Simulation summary

(10-10) hexagonal sodium antimonide surface in P6₃/mmc, 13.9 Å film / PET-OMat-S (machine-learned potential) / surface energy 0.59 J/m²
half-Heusler VCoSn in F-43m / DFT-PBE / volume 16.3 Å³ per atom
GeCrTe₃, nanosheet / DFT-r2SCAN / largest spin moment on one atom 3.048 μB
In₃Al₃P₂Sb₄ in P3m1 / DFT-PBE (remark: doubtful) / shear modulus (Hill average) 19.22 GPa / Young's modulus (Hill average) 50.89 GPa / elastic constant C11 71.74 GPa / elastic constant C12 44.05 GPa / elastic constant C13 25.92 GPa / elastic constant C33 97.78 GPa
GeBi₂Te₄, Cd_{Bi} defect in a sheet, under +1% of biaxial strain in its plane, 1 in 8 / DFT-HSE06 (remark: doubtful: the k-mesh, or the interpolation on it, may be too coarse) / work function 5.58 eV
AuCu3-type YSn3 in Pm-3m, neutral Y-on-Sn antisite, 32-atom cell / DFT-PBEsol / density of states within about 0.4 eV of the Fermi level 0.544 states/eV per atom
(110) B1 rubidium hydride surface, 12.6 Å film / HSE06@PBE / ionization potential 3.88 eV
In₃Ga₃P₅Sb in Pm / DFT (LDA) / computed band gap 0.00 eV
manganese aluminum oxide spinel in Fd-3m / HSEsol / computed widest gap near the Fermi level 4.603 eV / computed gap between filled and empty levels 4.603 eV / largest spin moment on one atom 4.487 μB [experiment: ordered moment = 3.58 μB (spinel, for Mn, 4.2 K, tetrahedral site, inversion 0.042, not corrected for inversion, neutron diffraction)]
aluminum nitride (AlN), (11-20) surface slab, about 11 Å thick / HSE06@PBE / computed smallest direct gap 4.204 eV
Ga₃AlAs₃Sb in Amm2, Hg_{Al} defect, 1 in 4 / PET-MAD-S 1.6 (machine-learned potential) / substitution energy 1.34 eV
Pt3Pd2 in C2/m, (001) surface, 4.4 Å film / WC / density of states within about 0.2 eV of the Fermi level 1.982 states/eV per atom
NiCoO₂ in R-3m, Fe_{Co} defect, 1 in 7 / DFT-PBEsol / lattice constant a 2.779 Å / lattice constant c 16.74 Å / mean distance from the doped site to its 6 nearest neighbours 1.890 Å / change in volume per atom 0.201 %
(001) ordered Ge₀.₅Si₀.₅O₂ surface in P-42₁m, 5.6 Å film / DFT-HSE06 / ionization potential 9.39 eV
LiPt in P-6m2, (11-20) surface, 8.3 Å film / DFT-PBE / mean distance to the nearest neighbour 2.606 Å / distance between the film's outermost nuclei 7.625 Å / shortest distance between two atoms 2.524 Å
In₂GaTe₃ in P-3m1 / PBE+D2 (remark: doubtful: it includes the strain energy of another functional's geometry) / formation energy -0.15 eV per atom
ZrTaN2 in P-6m2, neutral Ta-on-Zr antisite, 36-atom cell / revPBE / density of states within about 0.4 eV of the Fermi level 0.341 states/eV per atom
La₅YO₉ in R3 / DFT-PBE / lattice constant a 6.748 Å / lattice constant c 18.41 Å
(001) rutile hafnia surface, 4.8 Å film / DFT-PBEsol / mean distance to the nearest neighbour 1.990 Å / distance between the film's outermost nuclei 3.082 Å / shortest distance between two atoms 1.970 Å
(110) Mg₄Ni₃ surface in C2/m, 11.4 Å film / AM05 / computed band gap 0.00 eV
lead(II) fluoride (PbF₂) in Fm-3m / PET-MAD-S 1.6 (machine-learned potential) / volume 17.4 Å³ per atom [experiment: volume = 17.38 Å³/atom (diffraction)]
(11-20) Ga₂AlPSb₂ surface in P3m1, 4.2 Å film / RPBE (remark: doubtful: it includes the strain energy of another functional's geometry) / surface energy 0.27 J/m²
Ga2AlP3 in I-4m2, (100) surface, 3.9 Å film / DFT-PBE (remark: doubtful: it includes the strain energy of another functional's geometry) / surface energy 0.63 J/m²
Mn2P in P-62m / r2SCAN+rVV10 / density of states within about 0.4 eV of the Fermi level 0.580 states/eV per atom / spin polarisation near the Fermi level -61.61 % / largest spin moment on one atom 3.144 μB [experiment: ordered moment = 0.84 μB (for Mn, the largest, on two thirds of the pyramidal Mn, by neutron diffraction, on a polycrystal)]